First-principles data

PET-MAD-S 1.6 (machine-learned potential) gives tetragonal Nb2Ge [I4/mcm, #140] an elastic stiffness coefficient c44 of 98.90 GPa, a Hill-averaged Poisson ratio of 0.275, an aggregate compressional wave velocity V_P of 5.724 km/s, a transverse acoustic velocity v_T in polycrystalline form of 3.188 km/s and an elastic-constant Debye temperature T_D of 410.6 K. PBEsol predicts that tetragonal platinum monosulfide [P4_2/mmc, #131] ((001) in-plane biaxial strain of +0.75%) has a volume of 18 Å3/atom. As measured, unstrained PtS (P42/mmc) has a volume of 18.36 Å³/atom (diffraction). r2SCAN gives monoclinic Hf2Se3 [C2/m, #12] a ΔE_f of -1.4 eV per atom. LDA predicts that orthorhombic Cu3ClI2 [Imm2, #44] has a directionally averaged hole effective mass (harmonic mean) of 0.441 m_e. RPA@r2SCAN gives rhombohedral potassium hydrogen fluoride [R-3m, #166] (remark: doubtful: it includes the strain energy of another functional's geometry) a ΔE_f of -2.4 eV per atom. Experimentally, KHF2 (I4/mcm) has a formation enthalpy of -927.7 kJ/mol (298.15 K). WC predicts that rhombohedral CdMoF6 [R-3, #148] ((0001) in-plane biaxial strain of +1.6%, no out-of-plane cell relaxation) has a magnetic moment of 0.2 Bohr magnetons per atom. rVV10 predicts that triclinic C20H16Cl4Cu4As4 [P-1, #2] (remark: without LO-TO splitting) has a highest-frequency Γ mode without LO–TO splitting of 3110 1/cm. SG4 gives tetragonal CsHBr2 [I4/mcm, #140] a volume of 35 Å3/atom. PBEsol predicts that monoclinic GaAl4B3As8 [Cm, #8] has a directionally averaged hole effective mass (harmonic mean) of 0.196 m_e. HSE06 predicts that Au2GaPb2 [Cmc21] (-0.75% uniaxial strain along [100]) has a theoretical energy band gap of 0.0 eV. HSE12 predicts that Nb2Co3Cu [R-3m] has an electronic DOS in a window of about ±0.2 eV centered on the Fermi energy of 0.380 states/eV per atom, an isotropic shear modulus μ (Hill approximation) of 117.5 GPa, a Young's modulus E in the Hill approximation of 298.1 GPa, an elastic stiffness coefficient c11 of 365.2 GPa, an elastic stiffness coefficient c12 of 110.6 GPa and an elastic stiffness coefficient c13 of 140.7 GPa. HSE06 predicts that Ti4O5 [I4/m] (+2% uniaxial strain along [001]) has an electronic DOS in a window of about ±0.2 eV centered on the Fermi energy of 0.253 states/eV per atom, an energy difference ΔE with respect to the unstrained lattice of 5.318 meV/atom and a uniaxial normal stress (compression negative) of 8.473 GPa. LDA predicts that rhombohedral GaB4NP4 [R3m, #160] has an electronic DOS in a window of about ±0.2 eV centered on the Fermi energy of 0.124 states/eV per atom. PBEsol predicts that Ni3Au [P63/mmc] (on the lattice of Ni3In) has an elastic stiffness coefficient c13 of 131.8 GPa, an elastic stiffness coefficient c33 of 296.6 GPa, an elastic stiffness coefficient c44 of 49.89 GPa, a highest spin magnetic moment among all atomic sites of 0.541 μB, a Hill-averaged Poisson ratio of 0.378 and an aggregate compressional wave velocity V_P of 4.348 km/s. PBEsol gives tetragonal Ni6CuAgGa4 [I4/mmm, #139] a ΔE_f of -0.3 eV per atom. PBEsol+DMFT predicts that tetragonal Sc4TiCd5 [P4/mmm, #123] ((110) in-plane biaxial strain of +1%) has a theoretical energy band gap of 0.0 eV. r2SCAN predicts that cubic ordered Zn0.25Hg0.75Te [P-43m, #215] has a ΔE_f of -0.3 eV per atom. r2SCAN+rVV10 gives triclinic MnC18N5H16O4 [P-1, #2] (uniaxial strain ε = +4.5% along [001]) (remark: doubtful) an electron effective mass m* of 3.02 m_e. r2SCAN predicts that cubic niobium(IV) carbide [F-43m, #216] has an aggregate compressional wave velocity V_P of 7.179 km/s, a transverse acoustic velocity v_T in polycrystalline form of 3.528 km/s and an elastic-constant Debye temperature T_D of 488.1 K. Experimentally, NbC (NaCl type, Fm-3m) has a Debye temperature of 761 K (calorimetric). rVV10+U gives ScBiFe2O6 [R3] (spins alternating (0001) planes) a highest spin magnetic moment among all atomic sites of 4.168 μB. HSE06 predicts that monoclinic Ag3LaGa2O6 [C2/m, #12] has an a of 5.579 angstrom, a length of lattice vector b of 9.685 angstrom, a lattice parameter c of 6.494 angstrom, a ρ_calc of 6.882 g/cm3, an average nearest-neighbor distance of 2.070 angstrom and a conventional unit cell angle β of 106.3 °. HSE06 gives beta-quartz-type aluminum orthophosphate a theoretical minimum direct energy gap of 7.477 eV. PET-OMAD-S (machine-learned potential) gives La2LuScGa4 [P4/mmm] an isotropic shear modulus μ (Hill approximation) of 16.43 GPa, a Young's modulus E in the Hill approximation of 45.51 GPa, an elastic stiffness coefficient c11 of 110.7 GPa, an elastic stiffness coefficient c12 of 21.20 GPa, an elastic stiffness coefficient c13 of 61.36 GPa and an elastic stiffness coefficient c33 of 87.79 GPa. r2SCAN predicts that Pb2MgGeS4 [Pmm2] (remark: doubtful) has a directionally averaged hole effective mass (harmonic mean) of 0.139 m_e. HSE06 gives tetragonal WRu3NiSi5 [P4mm, #99] a theoretical energy band gap of 0.0 eV. HSE06 gives trigonal SrMoTeO6 [P312, #149] a ΔE_f of -1.8 eV per atom. PBEsol predicts that tetragonal HfPtMn [I4mm, #107] has an aggregate compressional wave velocity V_P of 4.111 km/s, a transverse acoustic velocity v_T in polycrystalline form of 2.074 km/s and an elastic-constant Debye temperature T_D of 273.6 K. r2SCAN predicts that orthorhombic PtSi4 [Ccce, #68] has an electronic DOS in a window of about ±0.2 eV centered on the Fermi energy of 0.083 states/eV per atom. SevenNet-0+D3(BJ) (machine-learned potential) predicts that tetragonal ordered InAs0.2Sb0.8 [I-4, #82] has a bulk modulus B_0 of 43 GPa. HISS gives Hf5W2 [R-3m] a volume of 21 Å3/atom. HSE06 predicts that monoclinic BaSnCuSe3 [P2_1/m, #11] (remark: doubtful: it includes the strain energy of another functional's geometry) has a ΔE_f of -1.0 eV per atom. N12 gives hexagonal Ba2CuAgSb2 [P-6m2, #187] (uniaxial strain ε = +1% along [11-20]) an energy difference ΔE with respect to the unstrained lattice of 0.586 meV/atom and a uniaxial normal stress (compression negative) of 0.727 GPa.